Computed values

CHGNet 0.3.0 (machine-learned potential) gives ZnFeNiO₄ (Imma, no. 74) ((100) in-plane biaxial strain of +1%) a strain-induced change in total energy of 0.992 meV atom⁻¹ and a mean in-plane stress (negative in compression) of 1.519 GPa.

As measured, HfN (Fm-3m) has a C44 of 150 GPa (rock salt), a Poisson's ratio of 0.25 (cubic) and a Debye temperature of 291 K (NaCl type, 298 K, diffraction, X-ray Debye-Waller factors). LDA gives rock-salt hafnium(III) nitride (Fm3̄m, no. 225) an elastic stiffness constant C44 of 126.0 GPa, a Poisson's ratio νH in the Hill approximation of 0.260, a polycrystalline P-wave velocity of 6.111 km/s, a polycrystalline transverse sound velocity of 3.482 km/s and a Debye temperature from elastic constants of 515.4 K.

PBE gives Ge2SiN4 (Fd-3m) (remark: doubtful: it includes the strain energy of another functional's geometry) an E − E(Imma, form 1) of 95.86 meV atom⁻¹.

PBE predicts that CdCO (I2₁2₁2₁, no. 24) ((001) in-plane biaxial strain of +3%) has a volume per atom of 18.4 Å^3/atom.

PET-OMAD-S+D3(BJ) (machine-learned potential) predicts that a sheet of platinum(IV) selenide has a mean 2D Young's modulus of 49.83 N/m.

PBE gives In₃SbPAs (P3m1, no. 156) a volume per atom of 30.7 Å^3/atom.

r²SCAN gives ordered In₀.₇₅Ga₀.₂₅ (Cmmm, no. 65) ((100) in-plane biaxial strain of -1.5%) (remark: doubtful) a mean Fermi speed of 11.98 10⁵ m/s and a strain-induced change in total energy of 2.893 meV atom⁻¹.

PBEsol predicts that VNi3N (Pm-3m) (remark: doubtful: it includes the strain energy of another functional's geometry) has a formation enthalpy of 0.07 eV/atom.

Measurements on HfO2 (P21/c) find a = 5.116, b = 5.172, c = 5.295 Å (on the paper's own axes). Measurements on HfO2 (monoclinic, baddeleyite type, P21/c) at ambient pressure find a density of 10.108 g/cm³ (298 K, X-ray density). PBEsol predicts that monoclinic hafnium(IV) oxide (under an applied pressure of 7.5 GPa) has a cell length a of 5.008 Å, a b lattice parameter of 5.183 Å, a unit cell dimension c of 5.125 Å, a ρ of 10.63 g/cm^3, an average nearest-neighbor distance of 2.055 Å and a shortest bond length from Hf to its first coordination sphere of 2.027 Å.

PBE+D3(BJ) gives W₂TiReS₈ (P3m1, no. 156) (under uniaxial strain of -1% in the [112̄0] direction) a cell length a of 3.197 Å, a unit cell dimension c of 23.72 Å, a ρ of 6.834 g/cm^3, an average nearest-neighbor distance of 2.399 Å, a shortest bond length from Ti to its first coordination sphere of 2.385 Å and a d_max from Ti to its first coordination shell of 2.409 Å.

HSE06@PBE gives SnHfO₂S (P4/mmm, no. 123) (under an applied pressure of 4 GPa) a calculated min. direct gap of 1.163 eV.

PBE gives La₂MnAlO₆ (P4/mmm, no. 123) (under an applied pressure of 8 GPa) a net magnetic moment μ of 0.35 μB per atom.

rev-vdW-DF2 gives Hf₃Al₃C₅ (P6₃/mmc, no. 194) (remark: doubtful: it includes the strain energy of another functional's geometry) a formation enthalpy of -0.70 eV/atom.

WC gives VW (Cmmm, no. 65) a DOS within ~0.2 eV of EF of 0.903 states/eV per atom and a mean Fermi speed of 4.938 10⁵ m/s.

PBE predicts that ordered Ge₀.₂Si₀.₈C (I4̄, no. 82) (remark: doubtful: it includes the strain energy of another functional's geometry) has a formation enthalpy of -0.11 eV/atom.

PBEsol gives BaSrFeBiO₆ (F4̄3m, no. 216) ((001) in-plane biaxial strain of +3.6%) (remark: not the ground state) a volume per atom of 14.4 Å^3/atom.